formula & space group & system & theory & atomic volume [Å3/atom] & lab value \\
\hline
NaAlSi & P4/nmm & - & r2SCAN & 21 & volume 21.03 Å³/atom (diffraction) \\
monoclinic Be₄EuZn₄Al₄ & C2/m & - & PBE+U & 15 & - \\
purple plague (AuAl₂) & - & - & PET-MAD-S 1.6 (machine-learned potential) & 18 & volume 18.00 Å³/atom (diffraction) \\
wurtzite AlSb & P6₃mc & +2.25% (0001) biaxial strain & optB88-vdW & 31 & unstrained AlSb (F-43m): volume 28.86 Å³/atom (diffraction) \\